First-principles data

BLYP run on tetragonal Al2BaO6Zr (No. 123) finished: hole effective mass (harmonic mean over directions) = 2.208 m₀
Tersoff (force field) run on wurtzite AsGa (No. 186), -1.2% equibiaxial strain in (0001) finished: average volume per atom = 22.2 A^3/atom; vs experiment: unstrained AsGa (F-43m): volume 22.59 Å³/atom (diffraction)
PBEsol run on orthorhombic Bi2Se4Sn (No. 22) finished: average volume per atom = 28.5 A^3/atom
r²SCAN+D3(BJ) run on 2H-S2Sn, +3% equibiaxial strain in (0001) finished: strain energy per atom = 19.09 meV atom⁻¹, average in-plane normal stress (+ tensile, − compressive) = 4.321 GPa
PBE run on tetragonal BiK3Nb2O9 (No. 99), (001) plane strained biaxially by +3.6%, remaining dimensions unchanged finished: mean distance to the closest neighbouring atom = 2.223 Å, minimum first-shell coordination distance d_min of Nb = 1.916 Å, longest Nb bond length in the first coordination shell = 2.125 Å
PBE run on cubic perovskite O3RuSr, pressure: 5 GPa finished: average DOS within approximately ±0.2 eV of the Fermi level = 0.554 states/eV per atom, spin polarization near E_F = 4.42 %, maximum atom-resolved spin moment = 0.858 μ_B; vs experiment: O3RuSr (perovskite, Pnma) at ambient pressure: ordered moment 1.4 μB (for Ru, neutron diffraction)
GFN1-xTB (tight binding) run on orthorhombic Al5As4InP2 (No. 25) finished: bulk modulus B_0 = 68 GPa
LDA run on ordered W0.5Mo0.5O3, two-dimensional crystal, in-plane ε_xx = ε_yy = +1% (remark: doubtful) finished: conduction band minimum below the vacuum level = 8.90 eV
rev-vdW-DF2 run on orthorhombic BN2Sc (No. 59) finished: average DOS within approximately ±0.2 eV of the Fermi level = 0.164 states/eV per atom
PBEsol run on Cs2InAlCl6 (Fm-3m) finished: shear modulus (VRH average) = 8.86 GPa, Hill Young's modulus E_H = 23.58 GPa, elastic stiffness coefficient c11 = 47.47 GPa, elastic stiffness coefficient c12 = 11.08 GPa, elastic stiffness coefficient c44 = 5.22 GPa
PET-MAD-S 1.6 (machine-learned potential) run on cubic OSZr, -0.75% strain applied along the [111] axis finished: average volume per atom = 15.6 A^3/atom; vs experiment: unstrained OSZr (P213): volume 15.40 Å³/atom (diffraction)
PBE run on hexagonal N3NbTaV (No. 174) finished: average volume per atom = 10.8 A^3/atom
LDA run on trigonal ordered ZnS0.5Se0.5 (No. 156), +3% equibiaxial strain in (0001) finished: strain energy per atom = 16.67 meV atom⁻¹, average in-plane normal stress (+ tensile, − compressive) = 4.212 GPa
PBEsol run on monoclinic AlAs2In3P2 (No. 6) finished: lattice constant a = 5.866 Å, b lattice parameter = 4.146 Å, unit-cell edge length c = 8.323 Å, ρ = 4.784 g/cm3, mean distance to the closest neighbouring atom = 2.487 Å, conventional unit cell angle β = 90.10 deg
r2SCAN run on orthorhombic AgAu (No. 59) finished: average DOS within approximately ±0.2 eV of the Fermi level = 0.268 states/eV per atom, Fermi-surface average of v_F = 12.03 10⁵ m/s
rev-vdW-DF2 run on tetragonal CGePb2 (No. 115) finished: average DOS within approximately ±0.2 eV of the Fermi level = 0.364 states/eV per atom, Fermi-surface average of v_F = 4.137 10⁵ m/s
TPSS run on monoclinic Mg (No. 12) (remark: doubtful) finished: average DOS within approximately ±0.2 eV of the Fermi level = 0.437 states/eV per atom, Fermi-surface average of v_F = 8.680 10⁵ m/s
PET-OMat-S+D3(BJ) (machine-learned potential) run on CaMg2As2 (P-3m1), +0.8% biaxial strain in the (0001) plane finished: average volume per atom = 22.9 A^3/atom; vs experiment: unstrained CaMg2As2 (P-3m1): volume 23.26 Å³/atom (diffraction)
r²SCAN+D3(BJ) run on monoclinic BiNbTe4 (No. 11), pressure: 1 GPa finished: average DOS within approximately ±0.4 eV of the Fermi level = 0.607 states/eV per atom
r²SCAN+rVV10 run on cubic double perovskite O6Pb2SbSc (remark: doubtful: it includes the strain energy of another functional's geometry) finished: E_form = -2.16 eV atom⁻¹
r²SCAN+D3(BJ) run on demicheleite-(Br) (BiSBr) (Pnma), +3.6% uniaxial strain along [010] finished: effective mass of electrons = 0.45 m₀
LDA+U run on tetragonal O6ScSr2V (No. 123) finished: average DOS within approximately ±0.2 eV of the Fermi level = 0.095 states/eV per atom
RPBE run on Ag5Ti2F13 (C2/m), +1.5% biaxial strain in the (001) plane, other dimensions held (remark: doubtful) finished: hole effective mass (harmonic mean over directions) = 4.088 m₀
PBE+D3(BJ) run on trigonal MoS7SeW3 (No. 156), -1% strain applied along the [1-100] axis finished: lattice constant a = 3.145 Å, unit-cell edge length c = 24.44 Å, ρ = 7.498 g/cm3, mean distance to the closest neighbouring atom = 2.409 Å, minimum first-shell coordination distance d_min of S = 2.387 Å, longest S bond length in the first coordination shell = 2.411 Å
PBEsol run on YSc2InN4 (P2/m), +1% uniaxial strain along [001] finished: effective mass of electrons = 0.27 m₀
RPBE run on rhombohedral N2PbV (No. 166), pressure: 4 GPa finished: calculated energy band gap = 0.00 eV
AM05 run on tetragonal Fe3Pt3ScTa (No. 115) finished: average DOS within approximately ±0.2 eV of the Fermi level = 0.665 states/eV per atom, spin polarization near E_F = -86.14 %, maximum atom-resolved spin moment = 2.228 μ_B
PBEsol run on orthorhombic Ba3O9SnTi2 (No. 35) finished: E_form = -2.89 eV atom⁻¹
PBE run on orthorhombic B2Co8La3Si4 (No. 69) finished: maximum atom-resolved spin moment = 0.000 μ_B
r2SCAN run on orthorhombic O3PbZr (No. 38) (remark: doubtful: it includes the strain energy of another functional's geometry) finished: E_form = -2.76 eV atom⁻¹
PBE run on trigonal Ag2Cl (No. 164) finished: ρ = 6.958 g/cm3, mean distance to the closest neighbouring atom = 2.796 Å, lattice constant a = 3.376 Å, unit-cell edge length c = 6.075 Å, average Cl-site bond length (6 nearest neighbors) = 2.796 Å
PBE run on tetragonal HfO6SnSr2 (No. 123), pressure: 2 GPa finished: hole effective mass (harmonic mean over directions) = 1.276 m₀